When NaCu2Ta4O12 (space group Pmmn) is calculated with r2SCAN meta-GGA, the volume is 11 Å³/atom. When BaLaOs₂SSnZr₃ (space group No. 129) is calculated with DFT (PBEsol), the volume is 24 Å³/atom. When GeSc₂Te₄ (space group No. 166) is calculated with r²SCAN+rVV10, the volume is 29 Å³/atom. When BeWN2 (space group P63mc) is calculated with r2SCAN meta-GGA, the volume is 9 Å³/atom. We ran r2SCAN meta-GGA on Be₄O₇Te (space group No. 216) and found that its volume is 9 Å³/atom. Experimentally, it has a volume of 9.06 Å³/atom (diffraction). When FeW17S36 (space group Amm2) is calculated with r²SCAN+rVV10, the volume is 18 Å³/atom. When Be2AlSi2N5 (space group P21) is calculated with r2SCAN meta-GGA, the volume is 9 Å³/atom. When Ag₂₄BO₃₂Si₇ (space group No. 146) is calculated with r2SCAN meta-GGA, the volume is 13 Å³/atom. We ran DFT (PBEsol) on orthorhombic perovskite LaO₃Y and found that its volume is 15 Å³/atom. When As₄K₅ (space group No. 4) is calculated with r²SCAN+rVV10, the volume is 35 Å³/atom. When Ba₄Ge₃O₁₀ (space group No. 15) is calculated with r2SCAN meta-GGA, the volume is 17 Å³/atom. We ran r2SCAN meta-GGA on Ni2GaSi2 (space group P4/mmm) and found that its volume is 13 Å³/atom. We ran HSEsol on Be5O4Te (space group P-421m) and found that its volume is 10 Å³/atom. We ran HSE06 hybrid DFT on C₃La₂N₆ (space group No. 167) and found that its volume is 19 Å³/atom. When CN₆Ti₄ (space group No. 71) is calculated with r2SCAN meta-GGA, the volume is 11 Å³/atom. We ran r²SCAN+rVV10 on AsLa₃Te₃ (space group No. 198) and found that its volume is 31 Å³/atom. When NbRbSe₂ (space group No. 194) is calculated with r²SCAN+rVV10, the volume is 24 Å³/atom. When Mo₂Tc₂Ti₃ (space group No. 63) is calculated with r2SCAN meta-GGA, the volume is 15 Å³/atom. When CrMgO₄V (space group No. 74) is calculated with r2SCAN meta-GGA, the volume is 10 Å³/atom. We ran r2SCAN meta-GGA on Ba₄CoNbO₁₂Ta₂ (space group No. 166) and found that its volume is 14 Å³/atom. When Ag₃O₄V (space group No. 15) is calculated with HSEsol, the volume is 14 Å³/atom. Measurements on it find a volume of 14.58 Å³/atom (100 K, diffraction). When Au₂Cd₃Hg₂Rh₂ (space group No. 65) is calculated with r2SCAN meta-GGA, the volume is 18 Å³/atom. We ran r2SCAN meta-GGA on GaNTa₂ (space group No. 194) and found that its volume is 14 Å³/atom. We ran r2SCAN meta-GGA on AuNb₂Sb₂Si₂ (space group No. 115) and found that its volume is 20 Å³/atom.